{"formula": "MgZn3S4", "sg": "P3m1", "case": "+3% biaxial strain in the (0001) plane, other dimensions held", "expt.": "Zn0.75Mg0.25S (alloy, P63mc): band gap = 3.95 eV (film, 300 K, optical transmission)", "xc": "HSEsol", "theoretical bandgap [eV]": 3.2}